ScNiCr2O6 (R3), -2.4% uniaxial strain along [11-20] by GGA-PBEsol → total magnetic moment per atom 0.3 μB/atom
FeCo3Ni3 (Cm) by r²SCAN → total magnetic moment per atom 1.5 μB/atom
LiVS2 (C2/m) by LAK → total magnetic moment per atom 0.0 μB/atom
W2MoCo (R-3m) by HSE → total magnetic moment per atom 0.5 μB/atom
beta-Mn2V2O7 (C2/m), -1.6% biaxial strain in the (001) plane by MN15 → total magnetic moment per atom 0.9 μB/atom
TiMnPtIn (F-43m), on the lattice of TiMnPtAl by r²SCAN (remark: doubtful) → total magnetic moment per atom 0.5 μB/atom
Ba2UNiO6 (Fm-3m) by PBEsol+U → total magnetic moment per atom 0.2 μB/atom
MnS6F2 (C2/m) by M11 → total magnetic moment per atom 0.6 μB/atom
TiMn2S6 (C2/m), at 4 GPa by r²SCAN+rVV10 → total magnetic moment per atom 0.7 μB/atom
ReRh5Ni2 (I4/mmm), at 16 GPa by r²SCAN → total magnetic moment per atom 0.2 μB/atom
La2FeNiO6 (R-3) by MS-B86bl → total magnetic moment per atom 0.4 μB/atom
L10 NiFe, +3.38% shear strain between [001] and [100] by r²SCAN → total magnetic moment per atom 1.8 μB/atom [measured: unstrained Fe0.5Ni0.5 (alloy, Fm-3m): saturation moment per atom 1.69 μB (experimental value quoted from Swartzendruber et al.)]